First-principles data

| Formula | Symmetry | Case | Theory | Remark | Calculated bandgap energy [eV] | experiment |
|---|---|---|---|---|---|---|
| hexagonal Cr5Ge3C | P6_3/mcm, No. 193 | - | r2SCAN+rVV10 | - | 0.0 | - |
| monoclinic Dy2Zr2N3 | C2/m, No. 12 | - | r²SCAN | 4f levels left out | 0.0 | - |
| orthorhombic Ba2ZnS3 | Pnma, No. 62 | - | HSE06 | - | 2.9 | band gap 3.18 eV (powder, optical absorption spectrum) |
| Sc6CoBi2 | P-62m | - | r2SCAN+rVV10 | - | 0.0 | - |
| monoclinic Ti5S2 | C2/c, No. 15 | - | r²SCAN | - | 0.0 | - |
| rosiaite-type calcium metaantimonate | - | - | HSE06 | - | 4.8 | band gap 3.6 eV (layered structure) |
| tetragonal Hf4Pd18Hg2C | I4mm, No. 107 | no spin | r²SCAN | - | 0.0 | - |
| monoclinic CuZnGaSe3 | Cm, No. 8 | - | r2SCAN+rVV10 | - | 0.5 | - |
| monoclinic Zr8Mo15O60(SeO4) | Cm, No. 8 | - | HSE06 | - | 4.6 | - |
| monoclinic BaPb2O2Te | P2_1/m, No. 11 | - | HSE06 | - | 2.2 | - |
| monoclinic MgCdGe2N4 | Pc, No. 7 | - | HSE06 | - | 3.0 | - |
| orthorhombic KCuHfS3 | Cmcm, No. 63 | - | HSE06 | - | 1.6 | band gap 1.7 eV (powder, diffuse reflectance) |
| orthorhombic LuYO3 | Pnma, No. 62 | - | HSE06 | - | 6.2 | - |
| pyrite platinum diphosphide | - | - | HSE06 | - | 1.7 | - |
| monoclinic Na3GdI3Br3 | Cm, No. 8 | - | r2SCAN+rVV10 | - | 2.6 | - |
| hexagonal InS (indium(II) sulfide) | P6_3/mmc, No. 194 | - | HSE06+D3 | - | 1.7 | InS (orthorhombic, Pnnm): band gap 1.9 eV |